First-principles data

GGA-PBE gives MnTe$_2$ in Fd$\bar{3}$m, No. 227 an elastic constant C44 of 13.78 GPa and a largest spin moment on one atom of 3.153 μB. When MnTe2 (cubic, Pa-3) is measured, the ordered moment is 5 μB (for Mn, 4.2 K).
PET-OMAD-S (machine-learned potential) predicts that Sc$_4$YN$_5$ in I4/mmm, No. 139 has an elastic constant C44 of 150.0 GPa, a Poisson's ratio (Hill average) of 0.185, a longitudinal speed of sound in a polycrystal of 9.114 km/s, a transverse speed of sound in a polycrystal of 5.668 km/s and an elastic Debye temperature of 816.1 K.
MACE-MPA-0 (machine-learned potential) gives Ta4HfNbC2N4 in P3m1 an elastic constant C44 of 70.71 GPa.
PET-OMat-S (machine-learned potential) predicts that BaSrIn$_4$Sb$_4$ in P$\bar{3}$m1, No. 164 has an elastic constant C44 of 18.91 GPa.
GGA-PBE predicts that ZnCd$_3$Se$_4$ in P$\bar{4}$3m, No. 215 has an elastic constant C44 of 24.65 GPa, a Poisson's ratio (Hill average) of 0.336, a longitudinal speed of sound in a polycrystal of 3.669 km/s, a transverse speed of sound in a polycrystal of 1.822 km/s and an elastic Debye temperature of 200.2 K.
GFN1-xTB (tight binding) gives TlGa$_3$AlAs$_5$ in R3m, No. 160 an elastic constant C44 of 19.09 GPa, a Poisson's ratio (Hill average) of 0.303, a longitudinal speed of sound in a polycrystal of 3.874 km/s, a transverse speed of sound in a polycrystal of 2.061 km/s and an elastic Debye temperature of 233.2 K.
MACE-MPA-0 (machine-learned potential) gives Cr3Co3Ge2 in P-6m2 an elastic constant C44 of 46.27 GPa.
PET-OMat-S (machine-learned potential) predicts that Ti$_2$HfCN$_2$ in I4/mmm, No. 139 has an elastic constant C44 of 149.3 GPa.
PBE+D3 gives Te-I an elastic constant C44 of 38.63 GPa, a Poisson's ratio (Hill average) of 0.226, a longitudinal speed of sound in a polycrystal of 3.035 km/s, a transverse speed of sound in a polycrystal of 1.806 km/s and an elastic Debye temperature of 184.9 K. In the lab, it shows a C44 of 31.8 GPa (single crystal), a Poisson's ratio of 0.33 (hexagonal), a longitudinal speed of sound of 2610 m/s (hexagonal, 293 K), a transverse speed of sound of 1.41 km/s (polycrystal, 98% dense, ultrasonic pulse-echo) and a Debye temperature of 153 K (low-temperature value).
MACE-MPA-0 (machine-learned potential) gives V$_2$Fe$_3$CoGa$_2$ in R3m, No. 160 an elastic constant C44 of 80.16 GPa, a Poisson's ratio (Hill average) of 0.296, a longitudinal speed of sound in a polycrystal of 6.261 km/s, a transverse speed of sound in a polycrystal of 3.372 km/s and an elastic Debye temperature of 491.0 K.
SevenNet-l3i5 (machine-learned potential) gives Sr5Ag4Al in P4/mmm an elastic constant C44 of 13.10 GPa.
SevenNet-0 (machine-learned potential) gives GaBiO$_4$ in P3$_1$21, No. 152 an elastic constant C44 of 6.27 GPa, a Poisson's ratio (Hill average) of 0.373, a longitudinal speed of sound in a polycrystal of 2.133 km/s, a transverse speed of sound in a polycrystal of 0.961 km/s and an elastic Debye temperature of 127.9 K.
PET-OMat-S (machine-learned potential) gives WN in P$\bar{6}$m2, No. 187 (on the lattice of TaN) an elastic constant C44 of 52.46 GPa.
MACE-MPA-0 (machine-learned potential) predicts that NbW$_4$GeSi$_9$ in I4mm, No. 107 has an elastic constant C44 of 163.7 GPa.
r²SCAN predicts that CdHg2SeTe2 in P3m1 has an elastic constant C44 of 11.85 GPa, a Poisson's ratio (Hill average) of 0.357, a longitudinal speed of sound in a polycrystal of 2.944 km/s, a transverse speed of sound in a polycrystal of 1.386 km/s and an elastic Debye temperature of 144.4 K.
PET-OMat-S (machine-learned potential) predicts that InGa$_4$As$_5$ in R3m, No. 160 has an elastic constant C44 of 29.61 GPa.
MACE-MPA-0 (machine-learned potential) gives Pb3SSeTe in P3m1 an elastic constant C44 of 31.23 GPa, a Poisson's ratio (Hill average) of 0.284, a longitudinal speed of sound in a polycrystal of 3.044 km/s, a transverse speed of sound in a polycrystal of 1.672 km/s and an elastic Debye temperature of 176.9 K.
MACE-MPA-0 (machine-learned potential) predicts that Cu$_2$AlGaO$_4$ in P$\bar{3}$m1, No. 164 has an elastic constant C44 of 35.18 GPa, a Poisson's ratio (Hill average) of 0.314, a longitudinal speed of sound in a polycrystal of 6.562 km/s, a transverse speed of sound in a polycrystal of 3.418 km/s and an elastic Debye temperature of 514.1 K.
MACE-MPA-0 (machine-learned potential) predicts that NaLi2CuO2 in I4mm has an elastic constant C44 of 18.30 GPa, a Poisson's ratio (Hill average) of 0.294, a longitudinal speed of sound in a polycrystal of 5.686 km/s, a transverse speed of sound in a polycrystal of 3.070 km/s and an elastic Debye temperature of 444.2 K.
r²SCAN predicts that PdAl in Pm-3m (on the lattice of PdIn) has an elastic constant C44 of 32.82 GPa, a Poisson's ratio (Hill average) of 0.297, a longitudinal speed of sound in a polycrystal of 3.620 km/s, a transverse speed of sound in a polycrystal of 1.945 km/s and an elastic Debye temperature of 248.9 K.
MACE-MPA-0 (machine-learned potential) gives GeSi$_3$ in R$\bar{3}$m, No. 166 an elastic constant C44 of 40.40 GPa, a Poisson's ratio (Hill average) of 0.262, a Vickers hardness (empirical estimate) of 6.939 GPa, a longitudinal speed of sound in a polycrystal of 6.787 km/s, a transverse speed of sound in a polycrystal of 3.854 km/s and an elastic Debye temperature of 462.0 K.
PET-MAD-S 1.6+D3(BJ) (machine-learned potential) gives Be$_2$Zn$_3$S$_4$Se in R3m, No. 160 an elastic constant C44 of 36.21 GPa, a Poisson's ratio (Hill average) of 0.281, a longitudinal speed of sound in a polycrystal of 5.867 km/s, a transverse speed of sound in a polycrystal of 3.235 km/s and an elastic Debye temperature of 411.1 K.
PET-OMAD-S (machine-learned potential) predicts that SiGe in P-3m1 has an elastic constant C44 of 39.36 GPa.
PBE+rVV10L predicts that Sn in Fm-3m has an elastic constant C44 of 17.13 GPa.